DFT results

ordered Ga$_{0.4}$Al$_{0.6}$N [#12], $\mathrm{S_{N}}$ center (site 2 of 3), site fraction 1/20 / r²SCAN / calculated widest band gap in the vicinity of the Fermi level 2.250 eV / calculated HOMO-LUMO gap 0.000 eV [lab value: Ga0.4Al0.6N (alloy, P63mc): band gap 5.0 eV (film, 10 K, band-edge photoluminescence peak)]
zinc silicate [#121] / SCAN / reciprocal of the direction-averaged inverse hole effective mass 1.844 m0
Al2PAs [I-42d] / PET-MAD-S 1.6 (machine-learned potential) / stiffness matrix element C44 56.94 GPa / maximum zone-centre vibrational frequency of the computational cell 417.5 cm⁻¹ / ν$_H$ 0.249 / hardness (Vickers, empirical estimate) 6.593 GPa / polycrystalline longitudinal sound velocity 6.538 km s⁻¹ / isotropic aggregate V$_S$ 3.778 km s⁻¹
beta-nickel monoaluminide, $\mathrm{Ag_{Al}}$ center, site fraction 1/16 / LAK / density of electronic states g(E) within roughly 0.4 eV on either side of the Fermi level 0.468 states/eV per atom
HfTiAuCu [P4mm] / AM05 / density of electronic states g(E) within roughly 0.4 eV on either side of the Fermi level 0.565 states/eV per atom
TiCoGe$_2$ (100) [#129], 5.5 Å slab / LDA (remark: doubtful: it includes the strain energy of another functional's geometry) / surface energy σ 2.12 J m⁻²
AuSb (001) [#62], 11.2 Å slab / MS-PBEl (remark: doubtful: it includes the strain energy of another functional's geometry) / surface energy σ 0.35 J m⁻²
CaRuGa$_2$ [#62] / GGA-PBEsol / mean atomic volume 18.4 Å3/atom
barium zinc oxysulfide [#29], $\mathrm{Va_{Ba}}$ (q = 0) center, 32-atom host supercell, chemical potentials taken from the elemental phases / GGA-PBEsol / defect formation energy 7.06 eV
Zr$_3$Co$_2$Cu$_3$ (10-10) [#189], 5.7 Å slab / r²SCAN / density of electronic states g(E) within roughly 0.2 eV on either side of the Fermi level 0.827 states/eV per atom
Hf$_2$ZrTaSi$_2$ [#42] / MACE-MPA-0 (machine-learned potential) (remark: without LO-TO splitting) / ω$_{max}$(Γ) 263 cm⁻¹
K$_2$MgH$_4$Cr$_2$O$_{10}$ [#2], $\mathrm{Br_{O}}$ center (site 3 of 5), site fraction 1/20 / HSE (remark: doubtful) / calculated widest band gap in the vicinity of the Fermi level 2.507 eV
Sc7InN8 [Pmmm] / HISS / calculated widest band gap in the vicinity of the Fermi level 1.883 eV / calculated HOMO-LUMO gap 1.883 eV
CoNi3 [R-3m], (10-10) surface, 6.4 Å film / GGA-PBEsol / vacuum work function 4.86 eV
Ba$_2$Ag$_2$S$_2$Se [#12] / rMS-RPBEl (remark: doubtful) / reciprocal of the direction-averaged inverse hole effective mass 0.627 m0
LaCo$_2$AsN [#63] / r²SCAN / total magnetic moment per atom 0.61 Bohr magnetons per atom
Sn$_2$Pt$_2$S$_5$Se$_3$ [#6], $\mathrm{P_{S}}$ center (site 2 of 5), site fraction 1/10 / optB88-vdW / net spin magnetisation per cell 0.926 Bohr magnetons / largest atomic spin magnetic moment 0.357 Bohr magnetons
W$_4$MoO$_{12}$ [#139], $\mathrm{Va_{W}}$ (q = 0) center, supercell of 34 atoms / r²SCAN (remark: doubtful) / net spin magnetisation per cell 4.04 Bohr magnetons
SrAgO$_2$ [#12] / LDA (remark: doubtful: it includes the strain energy of another functional's geometry) / E$_f$ -1.76 eV atom⁻¹
TaCo$_3$ (100) [#139], 7.2 Å slab / GGA-PBEsol / vacuum work function 4.69 eV
Nb$_3$Rh$_7$ [#2], $\mathrm{N_{i}}$ (q = 0) center, supercell of 30 atoms / LDA / density of electronic states g(E) within roughly 0.4 eV on either side of the Fermi level 0.679 states/eV per atom
PZT 75/25 [#8], $\mathrm{S_{O}}$ center (site 2 of 7), x_S = 8.33% / GW (G0W0 from r2SCAN) / calculated widest band gap in the vicinity of the Fermi level 3.158 eV / calculated HOMO-LUMO gap 3.158 eV
MgZrPtPd [F-43m], neutral Pd-on-Zr antisite, 32-atom cell, from the pure elements / OFR2 (remark: doubtful: it includes the strain energy of another functional's geometry) / defect formation energy 1.41 eV
Ta3Mo [P-1], neutral Ta-on-Mo antisite, 32-atom cell, Ta-rich / HSE (remark: doubtful: it includes the strain energy of another functional's geometry) / defect formation energy -0.08 eV
SrFeO$_6$I [#149] / r²SCAN (remark: not the ground state) / largest atomic spin magnetic moment 4.056 Bohr magnetons
Zn$_{15}$CdS$_{10}$Te$_6$ [#8], two dopants in close proximity / r²SCAN / pair binding energy (negative = bound) -0.016 eV
CsCa$_2$O$_6$I [#146] / GGA-PBEsol (remark: doubtful) / reciprocal of the direction-averaged inverse hole effective mass 3.716 m0
MgTm [#221] / r²SCAN / mean atomic volume 27.9 Å3/atom [lab value: volume 26.24 Å³/atom (diffraction)]
Bi3SbGa2Te9 [Cm], sheet, 1 layer / HSE (remark: doubtful) / ionisation energy 5.27 eV
ordered BaGa$_{1.5}$Al$_{0.5}$ [#69], $\mathrm{Ba_{i}}$ (q = 0) center, supercell of 24 atoms / r2SCAN+SOC / density of electronic states g(E) within roughly 0.4 eV on either side of the Fermi level 0.482 states/eV per atom
NbAu$_2$ [#139] / OFR2 / E$_f$ -0.16 eV atom⁻¹
PdNiIn2 [Fm-3m] / LDA / density of electronic states g(E) within roughly 0.2 eV on either side of the Fermi level 0.399 states/eV per atom / mean Fermi velocity ⟨v$_F$⟩ 8.742 10⁵ m/s